crystal	space group	system	theory	remark	result	measured
Fe2AuNi4	Imm2, No. 44	-	BEEF-vdW	-	total magnetic moment per atom 1.12 μB/atom	-
Pb3GeHg2Te6	Cmmm, No. 65	-	GGA-PBEsol	-	ΔH_f -0.18 eV/atom	-
Zn6Hg2S6TeSe	Imm2, No. 44	-1.6% biaxial strain in the (001) plane	GGA-PBEsol	-	computed E_g^dir 0.553 eV	-
CoNi4Cu3	Cmmm, No. 65	-	GGA-PBEsol	-	ΔH_f 0.06 eV/atom	-
Cr2Te2BrI	Pmm2	spins alternating (110) planes	rev-vdW-DF2	-	crystal density 5.641 g/cc; mean nearest-neighbour distance 2.650 Å	-
BaTaO3	Pm-3m	-	HSE06 hybrid DFT	-	atomic volume 13.6 Å³ per atom	-
Hf2Sn3Te10	P-3m1, No. 164	+2% biaxial strain in the (0001) plane	r²SCAN+rVV10	-	DOS within ~0.4 eV of E_F 0.291 states/eV per atom	-
ScTa3O9	Pnma, No. 62	-	GGA-PBEsol	-	static k value 46.4	-
In4GaSb5	I-4, No. 82	-	DFT-LDA	-	lowest ω_opt(Γ) (< 0 if imaginary) 51.74 cm^-1	-
ZnAuSb	P63mc, No. 186	-	DFT-LDA	-	DOS within ~0.2 eV of E_F 0.392 states/eV per atom	-
CdHg2Zn2Te5	R3m, No. 160	-	r2SCAN meta-GGA	-	hole eff. mass (directional harmonic avg.) 0.109 m₀; shear modulus (VRH average) 16.75 GPa; isotropic Young's modulus in the Voigt–Reuss–Hill (VRH) scheme 44.48 GPa; elastic stiffness constant C11 65.05 GPa; elastic stiffness constant C12 32.46 GPa	-
RuTi3Al4	P4/mmm, No. 123	-	r2SCAN meta-GGA	-	crystal density 4.763 g/cc; mean nearest-neighbour distance 2.749 Å; a-axis lattice constant 3.964 Å; cell parameter along the c axis 7.821 Å; average distance from the Ti site to its 8 nearest neighbors 2.791 Å	-
Sc6AlGaO	P42/mmc, No. 131	-	SevenNet-0 (machine-learned potential)	-	ΔH_f -1.01 eV/atom	-
anti-CdI2-type dititanium monoxide	-	-1% uniaxial strain along [1-100]	GGA-PBEsol	-	DOS within ~0.2 eV of E_F 0.362 states/eV per atom; ⟨v_F⟩ 3.733 10⁵ m/s; strain energy 1.105 meV/atom; longitudinal stress in uniaxial tension (+) or compression (−) -2.780 GPa	-
Hf8Zn	I4/mmm, No. 139	-	r2SCAN meta-GGA	doubtful: it includes the strain energy of another functional's geometry	ΔH_f 0.03 eV/atom	-
Ru3Ge	Pm-3m, No. 221	-	SevenNet-l3i5 (machine-learned potential)	-	atomic volume 14.3 Å³ per atom	-
LaYNi2Ge4	Amm2	-0.75% biaxial strain in the (001) plane	r2SCAN meta-GGA	-	DOS within ~0.2 eV of E_F 0.411 states/eV per atom; strain energy 1.073 meV/atom; half-trace of the in-plane stress tensor (compression negative) -1.256 GPa	-
LaPdCuCd	R3m, No. 160	-	HSE06 hybrid DFT	-	atomic volume 22.0 Å³ per atom	-
Ti2Ta2Se7Te	Pm, No. 6	-3% biaxial strain in the (001) plane	r²SCAN+D3(BJ)	-	DOS within ~0.4 eV of E_F 0.416 states/eV per atom; strain energy 21.14 meV/atom; half-trace of the in-plane stress tensor (compression negative) -4.977 GPa	-
CdGeCl6	R-3, No. 148	-	GGA-PBEsol	-	atomic volume 22.6 Å³ per atom	-
CoRuCu16	C2/m, No. 12	-	HSE12s	-	computed energy band gap 0.00 eV	-
HfCo2NiGe2	P-4m2, No. 115	-	GGA-PBEsol	-	DOS within ~0.2 eV of E_F 1.055 states/eV per atom	-
Li2HfBr6	P-31m	-	rev-vdW-DF2	without LO-TO splitting	top zone-centre optical mode 278 cm^-1	-
Re6CoNi	P-6m2, No. 187	-	GGA-PBEsol	-	DOS within ~0.2 eV of E_F 0.807 states/eV per atom	-
zinc metasilicate (ZnSiO3)	Pnma, No. 62	-	SevenNet-l3i5+D3(BJ) (machine-learned potential)	-	ΔH_f -2.09 eV/atom	ZnSiO3 (phase not stated): formation enthalpy -2.612 eV/atom (298 K)
La6P2SbAs3	Cm, No. 8	-	PET-OMat-S (machine-learned potential)	-	shear modulus (VRH average) 35.18 GPa; isotropic Young's modulus in the Voigt–Reuss–Hill (VRH) scheme 88.90 GPa; VRH Poisson's ratio 0.263; polycrystalline longitudinal sound velocity 4.362 km/s; transverse wave speed c_T in a polycrystalline solid 2.473 km/s; Θ_D (elastic) 263.8 K	-
WIn2OF5	I4mm, No. 107	at 6 GPa	r²SCAN+rVV10	-	DOS within ~0.2 eV of E_F 0.594 states/eV per atom	-
CoNi5	Cmmm	-	EAM (force field)	-	atomic volume 10.9 Å³ per atom	-
Co2NiIn	P4/mmm, No. 123	-	r2SCAN meta-GGA	-	atomic volume 13.1 Å³ per atom	-
TiWAl6	C2/m	-	revTPSS	doubtful: it includes the strain energy of another functional's geometry	ΔH_f -0.30 eV/atom	-
MnGaGe	P4/nmm	+3.6% biaxial strain in the (001) plane, other dimensions held	GGA-PBEsol	doubtful	total magnetic moment per atom 0.68 μB/atom	unstrained MnGaGe (P4/nmm): net moment 0.553 μB/atom (at 4.2 K, from the saturation magnetisation)
PbBi2S4	R-3m, No. 166	-	HSE06 hybrid DFT	-	computed E_g^dir 1.361 eV	-